Computed values

[DFT (PBE)] CaMgCuS3 in P-62m (remark: doubtful): density of states within about 0.4 eV of the Fermi energy = 0.508 states/eV per atom
[AM05] BaAg2O2 in P-3m1: formation enthalpy = -0.89 eV per atom
[DFT (PBE)] cubic lead titanate in Pm-3m, at 8 GPa (remark: without LO-TO splitting): ω_max(Γ) = 505 cm⁻¹ [expt.: PbTiO3 (tetragonal perovskite, P4mm) at ambient pressure: highest zone-centre phonon 626.8 cm⁻¹ (ceramic, 300 K, unpolarised Raman)]
[PBE+U] Ca2MnGaF9 in P21: maximum spin magnetic moment on a single atom = 4.670 Bohr magnetons
[PBE+D3(BJ)] ordered Mo0.5W0.5S2 in P-6m2, ε_biax = +2% in the (0001) plane, all other strains zero: lowest Γ-point phonon frequency excluding acoustic modes (imaginary reported as negative) = 30.61 cm⁻¹
[DFT (PBEsol)] Co2ZrSnH6 in Amm2, (001) in-plane biaxial strain of +0.8%: calculated band gap = 0.00 eV
[DFT (LDA)] Heusler Rh2MnSn: density of states within about 0.2 eV of the Fermi energy = 0.558 states/eV per atom, mean Fermi speed = 3.773 10⁵ m/s, spin polarisation in the vicinity of the Fermi level = -6.39 %, maximum spin magnetic moment on a single atom = 3.622 Bohr magnetons
[DFT (PBEsol)] HgSnSeTe in P4/mmm: density of states within about 0.2 eV of the Fermi energy = 0.362 states/eV per atom, mean Fermi speed = 7.121 10⁵ m/s
[r2SCAN+D3(BJ)] WGe2 in I4/mmm: formation enthalpy = 0.07 eV per atom
[DFT (LDA)] LiFeNbO4 in Imma (remark: doubtful): density of states within about 0.4 eV of the Fermi energy = 0.376 states/eV per atom, spin polarisation in the vicinity of the Fermi level = -75.05 %
[RPBE] NbWTe4, sheet: work function = 4.77 eV
[DFT (PBEsol)] Hf2SiN4 in Imma: electron band mass = 0.34 m_e
[DFT (LDA)] ZrTe2 in Cmc21: formation enthalpy = -0.93 eV per atom [expt.: ZrTe2 (P-3m1): formation enthalpy -294.1 kJ/mol (powder, 298.15 K, fluorine combustion calorimetry)]
[DFT (PBE)] ordered Ge0.5Si0.5S2 in I-4, uniaxial strain ∥ [001]: +1.5%: mean lateral strain ε_lat = -0.753 %
[DFT (PBEsol)] Cd6S5Se in P3m1, (10-10) in-plane biaxial strain of -0.8%: c lattice constant = 20.11 Å, density = 5.062 g/cm^3, average distance from each atom to its closest neighbor = 2.523 Å, minimum distance from S to its nearest neighbors = 2.509 Å, largest S–ligand distance in the first coordination shell = 2.523 Å, perpendicular strain ε⊥ along the (10-10) normal = 0.913 %
[AM05] ordered Hf0.25Zr0.75O2 in P-4m2: average volume per atom = 11.0 Å³/atom